DFT results

cadmium metastannate (CdSnO₃) (R32, No. 155), -0.8% biaxial strain in the (11-20) plane
functional: GGA-PBEsol
average volume per atom: 12.9 A^3/atom

AuCs₂F₄ (I4/mmm, No. 139), -1.2% biaxial strain in the (001) plane
functional: PET-MAD-S 1.6 (machine-learned potential)
average volume per atom: 21.5 A^3/atom

BaSrZr2O6 (P4/mmm)
functional: GGA-PBEsol
average volume per atom: 14.4 A^3/atom

SnGeSi₁₀ (Cm, No. 8), -3% biaxial strain in the (100) plane
functional: MACE-MPA-0 (machine-learned potential)
average volume per atom: 21.0 A^3/atom

GaScAs₂ (P3m1, No. 156), at 4 GPa
functional: vdW-DF-C09
average volume per atom: 24.2 A^3/atom

germanium (Ge) (P4₃2₁2, No. 96)
functional: rev-vdW-DF2
average volume per atom: 21.4 A^3/atom
observed: volume = 20.45 Å³/atom (diffraction)

Zn₂LiNa₃S₄ (Imm2, No. 44), +2.4% uniaxial strain along [100]
functional: GGA-PBE
average volume per atom: 21.1 A^3/atom

AsGa₂Al₅N₈ (P4̄2m, No. 111)
functional: GGA-PBE
average volume per atom: 11.5 A^3/atom

SnIn₂NiO₆ (P6̄m2, No. 187), +1.2% biaxial strain in the (0001) plane
functional: GGA-PBEsol
average volume per atom: 12.5 A^3/atom

Li₇AgO₄ (P2/m, No. 10)
functional: WC
average volume per atom: 12.7 A^3/atom

Hg₄PbSe₅ (I4/mmm, No. 139), at 3 GPa
functional: optB88-vdW
average volume per atom: 24.4 A^3/atom

monoclinic aluminum niobate, -0.5% uniaxial strain along [001]
functional: CHGNet 0.3.0 (machine-learned potential)
average volume per atom: 12.2 A^3/atom

Ge₃Si (R3m, No. 160), -3% biaxial strain in the (10-10) plane
functional: PET-OMAD-S (machine-learned potential)
average volume per atom: 21.1 A^3/atom

Ge2HfTiO6 (P4/mmm)
functional: MACE-MPA-0 (machine-learned potential)
average volume per atom: 12.9 A^3/atom

Fe3CoPt4 (C2/m)
functional: GGA-PBE
average volume per atom: 13.9 A^3/atom

VTaO₅ (Pmn2₁, No. 31), +0.8% biaxial strain in the (010) plane
functional: PET-OMAD-S+D3(BJ) (machine-learned potential)
average volume per atom: 12.8 A^3/atom
observed: unstrained VTaO5 (Pnma): volume = 16.19 Å³/atom (diffraction)

GaAl2B3N6 (Cm), +0.75% uniaxial strain along [010]
functional: SevenNet-l3i5+D3(BJ) (machine-learned potential)
average volume per atom: 8.8 A^3/atom

TiZrHf₂N₄ (Cm, No. 8), +1.6% biaxial strain in the (001) plane
functional: GGA-PBE
average volume per atom: 11.6 A^3/atom

In₂PSb (P3m1, No. 156), +1.5% uniaxial strain along [0001]
functional: GGA-PBE
average volume per atom: 31.6 A^3/atom

MnPb₂Re₆O₁₈ (R3̄m, No. 166)
functional: PBE+U
average volume per atom: 13.6 A^3/atom

Cu₃Ba₂YO₇ (Pmmm, No. 47)
functional: rSCAN
average volume per atom: 13.2 A^3/atom
observed: volume = 13.28 Å³/atom (diffraction)

Hf4ZrN5 (I4/m), +0.8% biaxial strain in the (001) plane
functional: PET-OMAD-S (machine-learned potential)
average volume per atom: 11.6 A^3/atom

TaSbO₅ (P2/m, No. 10)
functional: GGA-PBEsol
average volume per atom: 12.3 A^3/atom

hexagonal cadmium sulfide, +1.2% biaxial strain in the (0001) plane
functional: DFT-LDA
average volume per atom: 24.1 A^3/atom
observed: unstrained CdS (P63mc): volume = 25.12 Å³/atom (diffraction)

GaBNAs (P6̄m2, No. 187), at 0.5 GPa
functional: r2SCAN+D3(BJ)
average volume per atom: 17.1 A^3/atom

Ga₄Na₉ (Cmcm, No. 63), -4.5% biaxial strain in the (001) plane
functional: GGA-PBEsol
average volume per atom: 24.0 A^3/atom

Sc₃C₂I (P3̄m1, No. 164)
functional: WC
average volume per atom: 16.5 A^3/atom

NbVCSi (R3m, No. 160)
functional: GGA-PBE
average volume per atom: 13.0 A^3/atom

B₄N₃P (Cm, No. 8), +0.75% biaxial strain in the (001) plane
functional: GFN1-xTB (tight binding)
average volume per atom: 7.5 A^3/atom

SnSi₃O₈ (P2/m, No. 10)
functional: SevenNet-l3i5 (machine-learned potential)
average volume per atom: 9.0 A^3/atom

CuAu-ordered AlGaAs₂, +2% uniaxial strain along [001]
functional: DFT-LDA
average volume per atom: 22.5 A^3/atom

TiSnBa₂O₆ (P4/mmm, No. 123), -1% biaxial strain in the (110) plane
functional: GGA-PBE
average volume per atom: 13.7 A^3/atom